PtAg (P-6m2, no. 187) by AM05 -> average DOS within approximately ±0.2 eV of the Fermi level 0.388 states/eV per atom, Fermi velocity averaged over the Fermi surface 8.692 10⁵ m/s
L12-ordered Fe3Pt by GGA-PBE -> atomic volume 13.0 A^3/atom; vs measured: volume = 14.49 Å³/atom (diffraction)
Sr2Mn2O5 (Pbam, no. 55), (010) biaxial strain, ε = +1.5% by PBEsol+U (remark: not the ground state) -> highest spin magnetic moment among all atomic sites 3.822 Bohr magnetons; vs measured: unstrained Sr2Mn2O5 (Pbam): ordered moment = 3.44 μB (for Mn, 20 K, neutron powder diffraction)
TiFe (Pm-3m) by LAK (remark: doubtful) -> average DOS within approximately ±0.2 eV of the Fermi level 0.174 states/eV per atom
CrSi2-type WAl2 by r²SCAN -> atomic volume 15.2 A^3/atom
GeSi3 (P3m1, no. 156), (0001) biaxial strain, ε = -1.5% by LDA -> E(ε) − E(0) 6.475 meV per atom, average in-plane stress (σ_xx + σ_yy)/2 (tensile > 0) -3.490 GPa
NbW3Mo2 (Amm2, no. 38), +0.75% uniaxial strain parallel to [010] by r²SCAN -> a-axis length 3.179 angstrom, unit-cell edge length b 4.550 angstrom, unit cell dimension c 13.45 angstrom, theoretical density 14.29 g/cm3, mean nearest-neighbour distance 2.730 angstrom, minimum first-shell coordination distance d_min of Mo 2.711 angstrom
Rb2TaNbO6 (P4/mmm), +5.4% shear strain between [110] and [001] by GGA-PBE -> E(ε) − E(0) 12.93 meV per atom, stress in shear 5.691 GPa